DFT results

DFT (PBEsol) gives Li₆O₂ClBr [P4/mmm, no. 123] (+1% biaxial strain parallel to (001)) (remark: doubtful) a direction-averaged hole mass m_h (harmonic mean) of 1.122 m₀. SevenNet-0 (machine-learned potential) predicts that Li₂Be₂GeS [P4mm, no. 99] has a lowest optical-branch frequency at the BZ center (negative for an imaginary mode) of -216.6 1/cm. AM05 predicts that MnTe [P63/mmc] (remark: doubtful) has a DOS within ~0.2 eV of E_F of 0.352 states/eV per atom. PBE+U gives EuZr₃O₄F₆ [Fm3̄m, no. 225] an E_form of -4.04 eV per atom. Experiment gives KSbS2 (C2/c) a band gap of 1.67 eV (polycrystal, 300 K, database entry flagged as not calculated). DFT (r2SCAN) gives KSbS2 [R-3m] a theoretical bandgap of 1.19 eV. DFT (PBEsol) predicts that SrYCoO₄ [Cmmm, no. 65] (Amm2 ordered phase, 67% dissimilar pairs) has a density of 6.089 g/cm^3, a mean distance to the closest neighbouring atom of 2.016 angstrom, a cell parameter a of 5.270 angstrom, a b-axis lattice constant of 11.79 angstrom and a unit cell dimension c of 5.258 angstrom. DFT (PBEsol) predicts that Al₄P₃As [I4̄2m, no. 121] (remark: without LO-TO splitting) has a highest optical phonon frequency at Γ of 428 1/cm. Experiment gives ZrO2 (tetragonal, P42/nmc) a smallest direct gap of 5.87 eV (film, nanostructure, 5 nm layers in Al2O3 nanolaminate, Al2O3 absorption subtracted, optical transmission and reflection). PBE0 predicts that tetragonal zirconium(IV) oxide (uniaxial [110] strain of +1%) has a theoretical lowest direct bandgap of 6.501 eV. DFT (PBEsol) predicts that PtCoNiSi₆ [P3m1, no. 156] has an atomic volume of 13.8 A^3/atom. DFT (LDA) gives AuCuSn2 [P-3m1] a DOS within ~0.2 eV of E_F of 0.323 states/eV per atom. DFT (r2SCAN) gives Mg₃Sb₂ (trimagnesium diantimonide) [P3̄m1, no. 164] a lowest optical-branch frequency at the BZ center (negative for an imaginary mode) of 76.76 1/cm. DFT (PBEsol) predicts that Li3Co2NiO6 [C2/m] (+0.8% biaxial strain in the (001) plane) has a spin polarization near the Fermi level of 38.54 %, a largest atomic spin magnetic moment of 0.828 Bohr magnetons, an energy relative to the unstrained structure of 0.743 meV per atom and a mean in-plane stress σ_∥ (positive = tensile) of 2.174 GPa. SevenNet-0 (machine-learned potential) predicts that Li₂SrTa₂O₇ [I4/mmm, no. 139] has an E_form of -2.84 eV per atom. DFT (PBEsol) predicts that SiGe [P6₃/mmc, no. 194] has a density of 4.727 g/cm^3, a mean distance to the closest neighbouring atom of 2.606 angstrom, a cell parameter a of 3.723 angstrom, a unit cell dimension c of 5.896 angstrom and an average Si-site bond length (6 nearest neighbors) of 2.606 angstrom. In experiments on unstrained Ta3AlC2 (P63/mmc), the volume is 13.32 Å³/atom (293 K, diffraction). PET-OMAD-S (machine-learned potential) predicts that Ta3AlC2 [P63/mmc] (-1% biaxial strain in the (0001) plane) has an atomic volume of 12.9 A^3/atom. DFT (r2SCAN) predicts that cubic perovskite lead metastannate has an E_form of -1.58 eV per atom. DFT (PBEsol) gives Sc2GaAlO6 [P-6m2] (-2.4% uniaxial strain along [11-20]) a unit cell dimension c of 11.70 angstrom, a density of 4.445 g/cm^3, a mean distance to the closest neighbouring atom of 1.934 angstrom, a shortest bond length from Al to its first coordination sphere of 1.860 angstrom, a longest Al–X distance (X = first-shell neighbor) of 1.874 angstrom and a mean lateral strain ε_lat of 0.796 %. DFT (r2SCAN) gives MgCu [P4mm] a theoretical bandgap of 0.00 eV. PBE0 predicts that HfZrTi₂O₈ [C222, no. 21] has a theoretical lowest direct bandgap of 4.434 eV. DFT (r2SCAN) gives NiAs-type nickel bismuthide [P6₃/mmc, no. 194] (uniaxial [0001] strain of -2%) a mean lateral strain ε_lat of 0.744 %. DFT (PBEsol) gives Ru5Si3 [Pbam] (+0.8% biaxial strain in the (001) plane) a cell parameter a of 5.249 angstrom, a b-axis lattice constant of 9.846 angstrom, a unit cell dimension c of 3.984 angstrom, a density of 9.508 g/cm^3, a mean distance to the closest neighbouring atom of 2.424 angstrom and a shortest bond length from Si to its first coordination sphere of 2.381 angstrom. GFN1-xTB (tight binding) gives Ge₃Si [P3m1, no. 156] (remark: without LO-TO splitting) a highest optical phonon frequency at Γ of 323 1/cm. Measurements on Li2O (Fm-3m) at ambient pressure find a volume of 8.22 Å³/atom (diffraction). PET-OMat-S (machine-learned potential) gives Li₂O (dilithium oxide) [Pn3̄m, no. 224] (pressure: 2 GPa) an atomic volume of 11.7 A^3/atom. As measured, TiO2 (anatase, I41/amd) has a smallest direct gap of 3.98 eV (experiment quoted from earlier work). AM05 predicts that TiO₂ (titanium(IV) oxide) [Fd3̄m, no. 227] has a theoretical lowest direct bandgap of 3.299 eV. revPBE gives a free-standing 2D crystal of Ga₂SeS (+2% equibiaxial in-plane strain) a theoretical bandgap of 1.91 eV. When CaCl2 (phase not stated) is measured, the refractive index is 1.52 (orthorhombic). DFT (PBE) gives CaCl₂ (calcium dichloride) [Fm3̄m, no. 225] a lowest optical-branch frequency at the BZ center (negative for an imaginary mode) of 142.0 1/cm, an orientationally averaged electronic relative permittivity ε_r,∞ of 3.085, a mean long-wavelength refractive index of 1.756 and an optical birefringence (extraordinary minus ordinary) of 0.000. vdW-DF-cx gives TaRuPtCo [Pmmm] (at 7.5 GPa) an atomic volume of 13.6 A^3/atom. rev-vdW-DF2 gives a free-standing 2D crystal of CaH₄ZnO₄ an ionisation energy of 4.39 eV. DFT (PBE) predicts that MgZn3O4 [P3m1] (-2% uniaxial strain along [0001]) has an atomic volume of 12.3 A^3/atom. Experiment gives AlPO4 (P3221) a volume of 12.88 Å³/atom (298 K, diffraction). AM05 gives AlPO₄ (aluminium orthophosphate) [I4̄, no. 82] an atomic volume of 14.7 A^3/atom. In experiments on GaAs (F-43m), the volume is 22.59 Å³/atom (diffraction). DFT (r2SCAN) predicts that 2H-gallium monoarsenide has an atomic volume of 22.8 A^3/atom. DFT (PBEsol) gives Al₂GaP₃ [Cc, no. 9] (-1.5% biaxial strain parallel to (001)) an energy relative to the unstrained structure of 5.689 meV per atom and a mean in-plane stress σ_∥ (positive = tensile) of -2.971 GPa.